Within HSE06 hybrid DFT, Co₂FeNi₆ in P1̄ is found to have a calculated energy band gap of 0.00 eV. Within r2SCAN meta-GGA, SrIr₂SnSb(100) surface in P4/nmm (8.8 Å film) is found to have a calculated energy band gap of 0.00 eV. TlCdBr3 in Pnma was studied in HISS, where its calculated energy band gap equals 3.95 eV. Ag₂CdSiS₄(100) surface in I4̄2m (8.3 Å film) was studied in HSE06 hybrid DFT, where its calculated energy band gap equals 1.12 eV. In experiments on bulk Ag2CdSiS4 (Pmn21), the band gap is 2.56 eV (powder, diffuse reflectance). Within HSE06 hybrid DFT, YSc₂Ir₃(110) surface in P4/mmm (4.6 Å film) is found to have a calculated energy band gap of 0.00 eV. Within DFT-LDA, a (101̄0) thin film of Hf₂ZnC (about 8 Å thick (on the ordered crystal's own axes), with Pb for the outermost Zn) is found to have a calculated energy band gap of 0.00 eV. Within HSE06 hybrid DFT, V₈MoW₃Ni₄ in I4/mmm is found to have a calculated energy band gap of 0.00 eV. Within HISS+SOC, LaRhGe(110) surface in I4₁md (6.1 Å film) is found to have a calculated energy band gap of 0.00 eV. Within r2SCAN meta-GGA, a (100) thin film of PdGa₃ (about 8 Å thick, with Si for the outermost Ga) is found to have a calculated energy band gap of 0.00 eV. CsCrSe2 in R3m was studied in PBEsol+U, where its calculated energy band gap equals 0.92 eV. Within HSE06 hybrid DFT, CaCo4In6 in I-42m is found to have a calculated energy band gap of 0.00 eV. Within DFT (PBEsol), ZnPb₂Sn₂Te₅ in Cm (remark: doubtful: a reported test of magnetic order or of stability may not show what is said of it) is found to have a calculated energy band gap of 0.48 eV. Bi₂SbGaTe₆ in Pm was studied in HSE06 hybrid DFT (remark: doubtful), where its calculated energy band gap equals 0.25 eV. A two-dimensional crystal of Sc₂BiSbTe₆ in Pm (1 layer) was studied in DFT-LDA, where its calculated energy band gap equals 1.13 eV. Hf₅Zr₂N₂(010) surface in C2/m (4.4 Å film) was studied in r2SCAN meta-GGA, where its calculated energy band gap equals 0.00 eV. The (10-11) surface of Li4BaAs2 in R-3m (11.4 Å film) was studied in GW (G0W0 from PBEsol), where its calculated energy band gap equals 1.96 eV.